First-principles data

wurtzite CdTe (P63mc) / Stillinger-Weber (force field) / V/N 34.0 Å^3/atom [lab value: CdTe (F-43m): volume 34.01 Å³/atom (diffraction)]